- FeMoSe4 [P2/c]: PET-OMat-S (machine-learned potential) (remark: without LO-TO splitting) top optical phonon 287 cm-1
- orthorhombic GeSc2S2Te2 [Pmm2]: GGA-PBEsol volume 24.2 Å³/atom
- tetragonal CoAg6Al [P4/mmm]: r²SCAN (remark: not the ground state; doubtful) density of states within about 0.4 eV of the Fermi level 0.304 states/eV per atom
- tetragonal TiTa4Mn5 [P4/mmm]: vdW-DF2 calculated band gap 0.00 eV
- rhombohedral BaBi2O4 [R-3m]: r²SCAN+D3(BJ) calculated smallest direct gap 2.837 eV
- trigonal Na2ThSb2 [P-3m1]: MACE-MPA-0 (machine-learned potential) energy of formation -0.61 eV/atom
- orthorhombic Sn2Te2Se [Cmc2_1], on the lattice of Ge2Te2Se: vdW-DF2 density of states within about 0.2 eV of the Fermi level 0.380 states/eV per atom
- Cs2AgBiCl6 double perovskite [Fm-3m], -1.5% biaxial strain in the (001) plane: SevenNet-0 (machine-learned potential) volume 32.7 Å³/atom; vs experiment: unstrained Cs2AgBiCl6 (Fm-3m): volume = 31.43 Å³/atom (293 K, diffraction)
- monoclinic Ta4Pd3Au [Pm], +0.5% biaxial strain in the (100) plane: DFT-LDA density of states within about 0.2 eV of the Fermi level 0.690 states/eV per atom
- orthorhombic Ag2InSbSe4 [Aem2]: GGA-PBEsol volume 27.5 Å³/atom
- hexagonal TaCoIr [P6_3/mmc]: r²SCAN+rVV10 density of states within about 0.2 eV of the Fermi level 0.670 states/eV per atom
- delafossite ScCuO2 [R-3m], +3% biaxial strain in the (0001) plane: GGA-PBEsol volume 13.1 Å³/atom; vs experiment: unstrained ScCuO2 (R-3m): volume = 12.75 Å³/atom (diffraction)
- r-BN [R3m]: HSE06+BSE binding energy of the lowest direct exciton 0.858 eV, energy of the lowest bright exciton 5.174 eV, refractive index at 589 nm with excitons 2.200; vs experiment: BN (hexagonal, P63/mmc): exciton binding energy = 130 meV; BN (phase not stated): refractive index = 2.1 (long-wavelength electronic limit)
- tetragonal InGaB2N4 [I-42m]: r²SCAN transverse speed of sound in a polycrystal 4.919 km/s, elastic Debye temperature 775.6 K
- hexagonal Y3PdNiCuIn3 [P-6]: r²SCAN density 7.425 g/cm³, mean distance to the nearest neighbour 2.821 Å, lattice constant a 7.575 Å, lattice constant c 3.779 Å, mean distance from the In site to its 12 nearest neighbours 3.108 Å
- hexagonal Cs4RbKP2 [P-6m2]: PET-MAD-S 1.6 (machine-learned potential) volume 43.1 Å³/atom
- orthorhombic RbTaH6 [Pmmm], at 2.5 GPa: optB88-vdW volume 11.1 Å³/atom
- trigonal MgYRh2Sn2 [P-3m1]: r²SCAN+SOC volume 20.1 Å³/atom
- FePtPdNi [Pmm2], -3.6% biaxial strain in the (100) plane, other dimensions held: GGA-PBEsol density of states within about 0.4 eV of the Fermi level 0.917 states/eV per atom, spin polarisation near the Fermi level -54.05 %, largest spin moment on one atom 3.075 μB, energy relative to the unstrained cell 61.35 meV/atom, mean in-plane stress, positive in tension -22.05 GPa
- low-temperature monoclinic BaBiO3 [P2_1/c], +3.6% shear strain between [010] and [100]: DFT-LDA density of states within about 0.4 eV of the Fermi level 0.088 states/eV per atom
- Ba2MgSeO6 [Fm-3m], +2.4% biaxial strain in the (001) plane: revTPSS volume 13.0 Å³/atom
- TiMoNi4Ag2 [P-4m2]: PBEsol+DMFT largest lasting moment of a d shell in the paramagnet 2.029 μB, largest instantaneous moment of a d shell 2.616 μB
- trigonal SnMo2S5Te [P3m1]: r²SCAN+D3(BJ) volume 20.5 Å³/atom
- orthorhombic ZnHg3STe3 [Pmm2]: PET-OMAD-S (machine-learned potential) shear modulus (Hill average) 14.40 GPa, Young's modulus (Hill average) 39.06 GPa, Poisson's ratio (Hill average) 0.356, longitudinal speed of sound in a polycrystal 2.944 km/s, transverse speed of sound in a polycrystal 1.391 km/s, elastic Debye temperature 149.7 K